crystal, space group, case, experiment, functional, cell parameter a [Å], c [Å], theoretical density [g/cm³], average nearest-neighbour interatomic distance [Å], smallest first-neighbour distance of iron [Å], longest center-to-vertex distance in the Fe coordination polyhedron [Å]
CaFe2Si2, No. 139, under uniaxial strain of -1% in the [001] direction, unstrained CaFe2Si2 (I4/mmm): a = 3.939 Å (powder X-ray diffraction), DFT-PBEsol, 3.901, 9.749, 4.656, 2.417, 2.259, 2.259